DFT results

compound & symmetry & system & functional & result & measured \\
\hline
RhTaO4 & I4_1md & - & r2SCAN & density 8.58 g/cm³; energy above competing phases 12 meV/atom; cohesive energy 6.31 eV/atom & - \\
PtSb2 & Pnnm & no spin & r2SCAN+rVV10 & density 10.31 g/cm³; cohesive energy 4.42 eV/atom; states at Fermi level 0.168 per eV per atom & PtSb2 (Pa-3): density 10.964 g/cm³ (300 K) \\
FePdTeO6 & P312 & - & r2SCAN+U & volume 11.3 Å³/atom & - \\
La5Rh3Se2 & Cmmm & - & derived from ABINIT (r2SCAN) and from the RPA on formation and cohesion (on r2SCAN's orbitals) & excess of the RPA's formation energy over the functional's 0.14 eV per atom & - \\
LaTh3Co8 & P-4m2 & - & r2SCAN & formation energy -0.05 eV/atom & - \\
Fe12BP5 & P-62m & - & r2SCAN & largest atomic moment 2.55 μB; magnetisation 1.35 T; size of the spin polarisation at Fermi level 21 %; lead of parallel spins over the best other order 41 meV per magnetic atom & - \\
Sc2Co2Ru2SnSb & P4mm & - & r2SCAN & largest atomic moment 1.15 μB; magnetisation 0.00 T; size of the spin polarisation at Fermi level 0.00 %; lead of parallel spins over the best other order -12 meV per magnetic atom & - \\
Pd2HfO6 & P-31m & - & r2SCAN & magnetic moment 0.00 μB/atom & - \\
LaMoO4 & P4/nmm & - & r2SCAN+U & largest atomic moment 0.39 μB; magnetisation 0.00 T; lead of parallel spins over the best other order -53 meV per magnetic atom & - \\
Zr9C8Sb2 & P-6m2 & - & r2SCAN & density 6.58 g/cm³; energy above competing phases 39 meV/atom; cohesive energy 7.08 eV/atom; states at Fermi level 0.24 per eV per atom & - \\
Tl2Hg2Cd4Te7 & P4_2nm & - & r2SCAN+rVV10 & formation energy -0.34 eV/atom & - \\
Cu5FeO4 & P-1 & - & HSE06 & calculated least direct gap 2.02 eV; density 5.18 g/cm³; energy above competing phases 41 meV/atom & - \\
LuV2Fe10 & Immm & - & r2SCAN & bulk modulus 138 GPa & - \\
CoMo4S8 & P3m1 & - & PBEsol & bulk modulus 48 GPa & - \\
CaTe & P63/mmc & - & r2SCAN & volume 32.8 Å³/atom & CaTe (Fm-3m): volume 31.93 Å³/atom (diffraction) \\
MnZrGeN3 & P1 & - & r2SCAN & largest atomic moment 3.88 μB; magnetisation 0.00 T; size of the spin polarisation at Fermi level 1 %; lead of parallel spins over the best other order -222 meV per magnetic atom & - \\